Computed values

- BeZn3S3Se (space group P3m1): PET-OMat-S (machine-learned potential) lowest Γ-point phonon frequency excluding acoustic modes (imaginary reported as negative) 53.03 cm⁻¹
- Zr3TiO8 (space group P-43m): GGA-PBEsol length of lattice vector a 5.057 angstrom, ρ 5.774 g/cc, average nearest-neighbor distance 1.997 angstrom
- ordered In0.5Ga0.5P0.5As0.5 (space group P3m1): GGA-PBEsol (remark: doubtful: the gap is so narrow that the bands may be crossed or inverted) computed E_g 0.1 eV
- Mn2CoNi (space group Pmmm), (010) biaxial strain, ε = +2.4%: GGA-PBE largest on-site spin moment 2.744 Bohr magnetons, strain energy per atom 6.345 meV per atom, mean biaxial stress (tension positive) 4.110 GPa
- HfWCN (space group P3m1): PW91 (remark: doubtful: it includes the strain energy of another functional's geometry) E_f -0.6 eV atom⁻¹
- Hf3Al3C5 (space group P63/mmc), (0001) biaxial strain, ε = -1%: r²SCAN length of lattice vector a 3.285 angstrom, cell length c 27.52 angstrom, ρ 8.732 g/cc, average nearest-neighbor distance 2.116 angstrom, minimum first-shell coordination distance d_min of C 1.897 angstrom, maximum distance from C to its first-shell neighbors 2.337 angstrom
- cobalt aluminide (space group R-3m), FM: LDA (remark: doubtful: it includes the strain energy of another functional's geometry) E_f -0.3 eV atom⁻¹ [measured: CoAl (CsCl type, Pm-3m): formation enthalpy -26.4 kcal/mol]
- ordered Si0.5Ge0.5 (space group I-4m2), using the SiSn cell parameters: GGA-PBEsol density of electronic states g(E) within roughly 0.2 eV on either side of the Fermi level 0.461 states/eV per atom
- Ni6GeSi (space group P4/mmm): r²SCAN (remark: doubtful) density of electronic states g(E) within roughly 0.2 eV on either side of the Fermi level 0.468 states/eV per atom
- boron nitride (space group P-6m2): GFN1-xTB (tight binding) (remark: without LO-TO splitting) highest Γ-point phonon frequency 1255 cm⁻¹ [measured: BN (hexagonal, AA' stacking, P63/mmc): highest zone-centre phonon 1366 cm⁻¹ (Raman spectroscopy)]
- WMoGeSi3 (space group Cm): GGA-PBE atomic volume 14 Å3/atom
- germanium difluoride (space group P42/mnm): GGA-PBE (remark: doubtful: it includes the strain energy of another functional's geometry) total energy with respect to the Pnma structure 119.5 meV per atom
- YSc2N3 (space group P-3m1): MACE-MPA-0+D3(BJ) (machine-learned potential) lowest Γ-point phonon frequency excluding acoustic modes (imaginary reported as negative) 155.2 cm⁻¹
- Sr2TiNbO6 (space group P4/mmm): AM05 total DOS at the Fermi energy 0.205 states/eV per atom
- ordered GaAs0.5Sb0.5 (space group R3m), using the In2AsSb cell parameters: GGA-PBE computed E_g 0.0 eV [measured: unstrained GaAs0.5Sb0.5 (alloy, F-43m): band gap 0.81 eV]
- ordered GaP0.5As0.25Sb0.25 (space group Amm2), uniaxially strained by +3% along [100]: r²SCAN atomic volume 23 Å3/atom